DFT results

crystal; space group; case; method; result; measured
Cr3Si-type Mo3Si; -; -; r2SCAN+rVV10; unit cell dimension a 4.875 Å; a = 4.89 Å (cubic)
rock-salt LiCl; Fm-3m; -; revPBE+D3; "vL 5.83 km s⁻¹; shear wave velocity 3.57 km s⁻¹; θ_Debye 468 K"; longitudinal speed of sound = 5.273 km/s (rock salt, 295 K, Hill average of single-crystal constants, ultrasonic pulse), transverse speed of sound = 3.108 km/s (rock salt, 300 K, Hill average of single-crystal constants, ultrasonic pulse), Debye temperature = 422 K (calorimetric, limit T to 0 K)
wolframite-type NiWO4; -; -; optB88-vdW; average volume per atom 11 Å3/atom; volume = 10.65 Å³/atom (diffraction)
orthorhombic SiP; -; -; HSEsol; "unit cell dimension a 3.495 Å; lattice parameter b 20.369 Å; unit-cell parameter c 14.022 Å"; a = 3.526, b = 20.563, c = 13.666 Å (single crystal, 293 K, single-crystal X-ray diffraction, on the paper's own axes)
chalcopyrite ZnGeAs2; -; -; HSE06+D3; "aggregate shear modulus 45.3 GPa; polycrystalline elastic modulus E 114 GPa; isotropic Poisson's ratio 0.254; elastic modulus C11 118 GPa; elastic modulus C12 55.7 GPa; elastic modulus C13 57.2 GPa"; -
SeO2; P42/mbc; -; PBE; "unit cell dimension a 8.782 Å; unit-cell parameter c 5.211 Å"; a = 8.35, c = 5.08 Å (selenolite, 299 K, X-ray diffraction)
cementite (Fe3C); -; -; r2SCAN+rVV10; spin contribution to the Fe magnetic moment 2.44 μB; -
Co3Al2Si3O12; Ia-3d; -; r2SCAN; spin contribution to the Co magnetic moment 2.63 μB; -
Cs2Cd3Te4; Ibam; on the r2SCAN+rVV10 structure; HLE17; calculated band-gap energy 2.4 eV; band gap = 2.45 eV (direct)
lanthanum zirconium sulfide (La2ZrS5); Pnma; -; PBEsol; average volume per atom 21 Å3/atom; volume = 21.71 Å³/atom (100 K, diffraction)
ilmenite NiTiO3; R-3; -; revPBE; average volume per atom 10 Å3/atom; volume = 10.11 Å³/atom (diffraction)
KAg2SbS4; I-42m; at the r2SCAN+rVV10 geometry; PBEsol-1/2; calculated smallest valence-to-conduction band separation at the same k-point 1.61 eV; -
CsYTe3O8; R-3; -; HSE06; "unit cell dimension a 7.323 Å; unit-cell parameter c 29.240 Å"; a = 7.377, c = 28.933 Å (298 K, diffraction)
thenardite (Na2SO4); Fddd; -; RPBE; "unit cell dimension a 6.059 Å; lattice parameter b 10.226 Å; unit-cell parameter c 12.743 Å"; a = 5.86 Å (oF56, on the paper's own axes)
potassium silver indium selenide (K2AgIn3Se6); C2/c; -; rev-vdW-DF2; "unit cell dimension a 11.743 Å; lattice parameter b 11.735 Å; unit-cell parameter c 21.406 Å; lattice angle β 98.24 deg"; -
indium vanadium oxide (InVO4); Cmcm; -; r2SCAN+rVV10, Reuss's bound, as under hydrostatic pressure; bulk modulus B0 80 GPa; bulk modulus = 69 GPa (CrVO4-type)